In the lab, Ag (Fm-3m) shows a volume of 17.05 Å³/atom (293 K, diffraction). With r2SCAN+D3(BJ), we obtain for body-centered cubic Ag an atomic volume of 17.0 Å^3/atom.

With GGA-PBE, we obtain for Zr4CAs4 in I4/mmm (-3.6% biaxial strain in the (001) plane) an atomic volume of 25.8 Å^3/atom.

Measurements on unstrained AgTe (Pnma) find a volume of 25.74 Å³/atom (diffraction). Calculations on AgTe in Pnma (-3.6% biaxial strain in the (001) plane) with PET-OMAD-S+D3(BJ) (machine-learned potential) (remark: doubtful: it relaxed to a cell whose proportions differ from the given one's by over 8%) yield an atomic volume of 22.7 Å^3/atom.

When GeLi8O6 (P63cm) is measured, the volume is 9.37 Å³/atom (diffraction). With MACE-MPA-0 (machine-learned potential), we obtain for GeLi8O6 in P63cm an atomic volume of 9.7 Å^3/atom.

Calculations on In2Ga2SeTe3 in Fmm2 with PET-MAD-S 1.6 (machine-learned potential) yield an atomic volume of 29.8 Å^3/atom.

Experimentally, HgSe (F-43m) has a volume of 28.07 Å³/atom (diffraction). Calculations on tiemannite (HgSe) with r2SCAN+rVV10 yield an atomic volume of 29.0 Å^3/atom.

With PET-OMAD-S (machine-learned potential), we obtain for ordered W0.5Mo0.5O3 in Imma (uniaxial strain ε = +1.2% along [001]) an atomic volume of 14.1 Å^3/atom.

With EAM (force field), we obtain for MoTa2W2 in I4mm (+3% (001) biaxial strain) an atomic volume of 17.1 Å^3/atom.

With r²SCAN, we obtain for AsIn3P2 in P3m1 (-1% (0001) biaxial strain) an atomic volume of 26.2 Å^3/atom.

With r²SCAN, we obtain for HfTiSiGe in Pm (-1% biaxial strain in the (001) plane) an atomic volume of 16.3 Å^3/atom.

Calculations on SnCdSSe in R3m with r²SCAN yield an atomic volume of 23.9 Å^3/atom.

With rigid-ion Morse (force field), we obtain for ordered Sn0.5Si0.5O2 in Cmmm (+1.2% (010) biaxial strain) an atomic volume of 10.3 Å^3/atom.